First-principles data

| crystal | symmetry | system | method | result | measured |
|---|---|---|---|---|---|
| alpha-Ti | - | - | SCAN | volume 17.2 Å3/atom | volume = 17.66 Å³/atom (diffraction) |
| NbRu₃TaTi | #99 | - | PBEsol | volume 15.1 Å3/atom | - |
| SrMgO2 | P4/mmm | - | HSE06 | electron effective mass m* 0.30 m_0 | - |
| CuGaTe2 | R-3m | - | LDA | calculated bandgap 0.00 eV | CuGaTe2 (phase not stated): band gap = 1.23 eV (298 K, direct) |
| ordered AcAl₀.₅In₀.₅Te₂ | #6 | - | r2SCAN | volume 33.2 Å3/atom | - |
| HIOSr | #186 | -2% equibiaxial strain in (0001) | r2SCAN | softest optical mode frequency at q = 0 (negative if unstable) 31.03 cm^-1; average high-frequency dielectric constant 3.323; static refractive index n(0) averaged over directions 1.823; Δn (ne − no) -0.009 | - |
| Ba₂LiNS | #123 | - | PBEsol | volume 23.2 Å3/atom | - |
| AuGeSc | #216 | - | WC | calculated bandgap 0.29 eV | - |